DFT results

| Compound | Symmetry | Case | Theory | Remark | Result | experiment |
|---|---|---|---|---|---|---|
| Pt2Al3 | P-3m1 | - | DFT (r2SCAN) | - | ΔH_f -1.10 eV per atom | formation enthalpy -475 kJ/mol (quoted from the de Boer and Pretorius compilations) |
| ZnCd2WN4 | Pc | +1.5% biaxial strain in the (001) plane, other dimensions held | DFT (PBE) | - | direction-averaged hole mass m_h (harmonic mean) 1.314 m0 | - |
| sulvanite Cu3NbS4 | P-43m | - | PET-MAD-S 1.6 (machine-learned potential) | - | Hill shear modulus 26.85 GPa; E_Hill 65.88 GPa; elastic modulus C11 94.34 GPa; elastic modulus C12 13.15 GPa; elastic modulus C44 20.24 GPa; VRH Poisson's ratio 0.227 | - |
| Zn2SeTe | R3m | -3% biaxial strain in the (0001) plane, other dimensions held | PET-MAD-S 1.6 (machine-learned potential) | without LO-TO splitting | ω_max(Γ) 226 cm-1 | - |